Simulation summary

When GaNbO4 (C2/m) (+0.75% uniaxial strain along [100]) is calculated with PET-OMat-S (machine-learned potential), the volume is 13.1 Å³ per atom. Experimentally, unstrained GaNbO4 (C2) has a volume of 12.59 Å³/atom (diffraction).